DFT results

Sc2NbZn in P4/mmm, (110) surface, 8.7 Å film | HSE03 | DOS within ~0.2 eV of EF: 0.844 states/eV per atom
V6Mo2Mn in #12, (010) face, 4.3 Å thick | MACE-MPA-0 (machine-learned potential) | surface energy: 2.4 J/m2
NiBi2F8, Sn on the Bi site (SnBi) in a sheet, 1 out of 6 | r2SCAN+rVV10 (remark: not the ground state; doubtful) | E_vac − E_VBM: 6.6 eV
Ti2NbSi2 in #127, neutral antisite Nb on the Ti sublattice (NbTi), 30-atom host supercell, chemical potentials taken from the elemental phases | r2SCAN | energy of formation: 0.1 eV
HfSi2C3 in #44, La on the Hf site (LaHf), 1 out of 9 | MS-B86bl (remark: doubtful: it includes the strain energy of another functional's geometry) | substitutional energy: 2.6 eV
CaPb2Te3, (010) slab, roughly 10 Å in thickness, outermost Ca sites occupied by Ba | HISS | EA: 2.9 eV
RuAl12 in #204, (001) face, 3.7 Å thick | r2SCAN | surface energy: 1.2 J/m2
Co8N in #225 | r2SCAN | length of lattice vector a: 7.172 angstrom
RbAlS2 in Ama2 | N12 | ⟨ε∞⟩: 2.998 | long-wavelength refractive index n∞ averaged over polarisation directions: 1.732
RbPb2Br5 in #69 | HSE06 | theoretical largest eigenvalue gap in the neighborhood of the Fermi level: 3.900 eV | theoretical E_gap (HOMO-LUMO): 3.900 eV; vs experimental value: RbPb2Br5 (I4/mcm): optical gap 3.47 eV (polarized optical absorption edge)
RhPtPd6 in #123, Ag on the Pd site (AgPd) (next to 8 Pd, 2 Pt and 2 Rh), 1 out of 24 | BEEF-vdW | DOS within ~0.4 eV of EF: 1.601 states/eV per atom
Sb4STe5, Bi substituting for Te (site 3 of 3) in a sheet, 1 in 10 | MACE-MPA-0 (machine-learned potential) (remark: doubtful: this method may have relaxed the cell to another structure than the given one) | substitutional energy: 0.9 eV
rock-salt ScS in #225, Cr on the Sc site (CrSc), 1 out of 16 | PET-OMat-S (machine-learned potential) | substitutional energy: 2.8 eV
Cs3Ag3As2 in #166 | r2SCAN | bulk modulus K: 21 GPa
In2GeTe6 in C2/c | vdW-DF2 (remark: doubtful: it includes the strain energy of another functional's geometry) | E_f: 0.0 eV/atom
YSc3Ge8 in #21 | HSE06 (remark: doubtful: the cell and its end members may not have kept one structure) | energy relative to the composition-weighted average of YGe2 and ScGe2 in their I41/amd forms: 13.99 meV per atom
Mg3La2Zn3 in R3m, (11-20) surface, 5.0 Å film | PBEsol | surface energy: 1.0 J/m2
RbFe2Te3 in #63, neutral antisite Te on the Fe sublattice (TeFe), cell size N_atoms = 24 | PBEsol | DOS within ~0.4 eV of EF: 0.670 states/eV per atom | spin polarisation near the Fermi level: -8.72 % | net μ_spin per cell: 2.292 μ_B | highest spin moment of any atom: 2.570 μ_B
Ca3Ag4Al7 in #2, neutral O interstitial (O_i), 28-atom host supercell, chemical potentials taken from the elemental phases | PBEsol | energy of formation: -3.7 eV
Sc2CoSi2 in #12 | HSE06 | theoretical energy gap: 0.0 eV
O1-NiO2 in #164, Cd on the Ni site (CdNi), 5.56% Cd doping | PBE0 | theoretical largest eigenvalue gap in the neighborhood of the Fermi level: 2.130 eV | theoretical E_gap (HOMO-LUMO): 2.130 eV | net μ_spin per cell: 2 μ_B | highest spin moment of any atom: 0.329 μ_B
ZrSn3S4Se4 in #12, As on the S site (AsS) (next to 3 Sn), 1 out of 8 | PBEsol | DOS within ~0.4 eV of EF: 0.280 states/eV per atom
Mn2Co4Ga2C in #139 | PET-OMat-S (machine-learned potential) | lowest optical phonon frequency at Γ (imaginary shown as negative): 86.17 cm-1
In2STe2 in Cm | DD-r2SCANH | theoretical largest eigenvalue gap in the neighborhood of the Fermi level: 2.296 eV | theoretical E_gap (HOMO-LUMO): 2.296 eV
NaTl2CrCl6 in #164, (11-20) face, 13.8 Å thick | r2SCAN+rVV10 (remark: doubtful: it includes the strain energy of another functional's geometry) | surface energy: 0.2 J/m2
L10 NbIr, (101) face, 6.9 Å thick | HISS (remark: doubtful: the cells may differ in a second way, such as a distortion that only some of them made, so their differences needn't come from the stated change) | work function: 4.4 eV
MnGaGe in #139 | r2SCAN | length of lattice vector a: 4.008 angstrom | cell parameter along the c axis: 11.78 angstrom
Ga5AlN3P3 in #8, neutral Ga vacancy (VGa) (next to 4 P), cell size N_atoms = 36 | PBEsol | DOS within ~0.4 eV of EF: 0.083 states/eV per atom
Cu3In2 in #164, (0001) face, 5.4 Å thick | r2SCAN (remark: doubtful) | DOS within ~0.2 eV of EF: 0.412 states/eV per atom
FrSeO2F in P21/m | r2SCAN (remark: doubtful: the cell isn't fully relaxed) | average electron effective mass: 1.43 m0
CeAgCd2 in #225, neutral antisite Ag on the Cd sublattice (AgCd), cell size N_atoms = 32 | PBEsol | avg. 1NN radial relaxation around the defect (+ outward, − inward): -0.031 angstrom | max. displacement of host atoms: 0.060 angstrom
ZnTiSiO5 in #9, Sb on the Si site (SbSi), 1 out of 4 | TASK | net μ_spin per cell: 1 μ_B | highest spin moment of any atom: 0.251 μ_B